rev-vdW-DF2 run on Ba4SSe3 [R-3m] finished: computed band gap = 1.89 eV
r2SCAN+D3(BJ) run on Hf2ZrS2Se4 [P3m1] finished: electron band mass = 0.63 m_e
HSE06+D3(BJ) run on Sn2S3Se [P-1], -0.8% biaxial strain in the (100) plane finished: average volume per atom = 22.6 Å³ per atom
HSE06 run on InPtMg [I4mm] (remark: doubtful: it includes the strain energy of another functional's geometry) finished: ΔH_f = -0.65 eV/atom
LDA run on Mn2AlB2 MAB phase [Cmmm] finished: DOS within ~0.4 eV of E_F = 0.658 states/eV per atom, largest on-site spin moment = 0.001 Bohr magnetons; vs measured: ordered moment = 0.71 μB (for Mn, 1.6 K, neutron powder diffraction)
PET-OMAD-S (machine-learned potential) run on HfAg3NaSe4 [P-43m] finished: ΔH_f = -0.65 eV/atom
HSE06 run on BiYO4 [C2/c], on the lattice of LaBiO4 finished: computed band gap = 1.97 eV
r2SCAN+rVV10 run on Al3NiTa2 [P6_3/mmc] finished: ΔH_f = -0.53 eV/atom
HISS run on A-type gadolinium(III) oxide finished: lowest zone-center optical phonon frequency (negative if imaginary) = 107.5 cm^-1
PET-OMat-S (machine-learned potential) run on Au3NiMg2 [R-3m] finished: elastic stiffness c44 = 34.88 GPa, Hill-averaged Poisson ratio = 0.346, polycrystalline P-wave velocity = 3.785 km s⁻¹, transverse wave speed c_T in a polycrystalline solid = 1.836 km s⁻¹, Debye temperature from elastic wave velocities = 235.2 K
PBEsol run on GaIrTiMg [F-43m], +2% uniaxial strain along [111], other dimensions held finished: computed direct gap E_g,dir = 1.106 eV
r2SCAN+D3(BJ) run on ZrTiMo2S8 [Cm] finished: ΔH_f = -1.20 eV/atom
EV93 run on Rb2SeCl4IBr [I4mm] finished: electron band mass = 0.52 m_e
PET-OMat-S (machine-learned potential) run on CuTaZrHf [I4/mmm] finished: ΔH_f = 0.03 eV/atom
r2SCAN run on GaCu4La [Cmmm] finished: electron-phonon coupling constant λ = 0.430, electronic mean free path at T = 300 K = 6.210 nm
PET-OMat-S (machine-learned potential) run on NbVAu2 [P4/mmm], -0.75% biaxial strain in the (110) plane finished: lowest zone-center optical phonon frequency (negative if imaginary) = 68.69 cm^-1